Benchmark for La10Si8O3 (P6/mmm)

Volume: calculated: r2SCAN 23.27 Å³/atom; r2SCAN+rVV10 23.04 Å³/atom | expt.: 23.25 Å³/atom (298 K, diffraction)